First-principles data

Calculations on zincblende zinc selenide (at p = 1 GPa) with PBEsol yield a bulk modulus of 70 GPa. Measurements on ZnSe (F-43m) at ambient pressure find a bulk modulus of 61.8 GPa.
With PBE, we obtain for calcite CaCO3 (R-3c) a hole mass (harmonic mean over directions) of 2.642 m_e.
Calculations on tetragonal ordered Mg0.5Cd0.5S (P-4m2, #115) ((001)-plane biaxial strain: +1%) with PBEsol+D3 yield an energy relative to the unstrained cell of 0.615 meV/atom and a mean in-plane stress, positive in tension of 0.436 GPa.
With PBEsol, we obtain for B2 GaRu (in the unit cell of RuAl) an elastic constant C44 of 133.4 GPa, a Poisson's ratio (Hill average) of 0.306, a longitudinal speed of sound in a polycrystal of 6.019 km/s, a transverse speed of sound in a polycrystal of 3.181 km/s and an elastic Debye temperature of 448.2 K.
Calculations on zincblende mercury selenide (F-43m, #216) (at p = 8 GPa) with PBEsol (remark: without LO-TO splitting) yield a top optical phonon of 162 cm-1. Measurements on HgSe (F-43m) at ambient pressure find a highest zone-centre phonon of 132 cm⁻¹ (far-infrared reflectivity).
Calculations on trigonal CuPdSn2 (P-3m1, #164) with PBEsol yield a volume of 19.0 Å³/atom.
With PBE, we obtain for orthorhombic CaSn (Cmcm, #63) a density of states within about 0.2 eV of the Fermi level of 0.486 states/eV per atom.
With PBEsol, we obtain for trigonal IrRu (P-3m1, #164) an elastic Debye temperature of 442.3 K.
With PBEsol, we obtain for rhombohedral MgSiO3 (magnesium metasilicate) (R-3c, #167) (remark: doubtful) a mean lattice thermal conductivity at 300 K of 3.624 W/(m K), a lattice thermal conductivity across the c axis at 300 K of 3.588 W/(m K) and a mean lattice thermal conductivity at 300 K with a single isotope of each element of 3.634 W/(m K). In the lab, MgSiO3 (enstatite, Pbca) shows a thermal conductivity of 4.34 W/(m K) (293 K).
With MS2, we obtain for rutile SnO2 (P42/mnm) (-1.5% biaxial strain in the (001) plane) a mean electron mass of 0.19 m_e. Experiment gives unstrained SnO2 (P42/mnm) an electron mass of 0.3 m_e (density-of-states).
With PET-OMat-S (machine-learned potential), we obtain for tetragonal GaIn2P3 (I-4m2, #119) an energy of formation of -0.27 eV/atom.
Calculations on hcp zinc (P63/mmc, #194) with WC yield a density of states within about 0.2 eV of the Fermi level of 0.184 states/eV per atom and a mean Fermi velocity of 14.94 10⁵ m/s.
With PBE, we obtain for Pt (Fm-3m) a density of states within about 0.2 eV of the Fermi level of 1.869 states/eV per atom and a mean Fermi velocity of 4.141 10⁵ m/s.
With r2SCAN, we obtain for trigonal CHfN2Ti2 (P3m1, #156) a resistivity from phonons at 300 K (in the basal plane) of 25.62 μΩ cm, a resistivity from phonons at 300 K (along c) of 26.29 μΩ cm, an electron-phonon coupling constant λ of 0.723 and an electrons' mean free path at 300 K of 3.992 nm.
With MACE-MPA-0 (machine-learned potential), we obtain for cubic AlCu2Ni (F-43m, #216) an energy of formation of -0.27 eV/atom.
Calculations on Heusler Fe2SnTi with PBEsol yield an elastic constant C44 of 117.6 GPa, a Poisson's ratio (Hill average) of 0.263, a longitudinal speed of sound in a polycrystal of 6.445 km/s, a transverse speed of sound in a polycrystal of 3.658 km/s and an elastic Debye temperature of 512.0 K.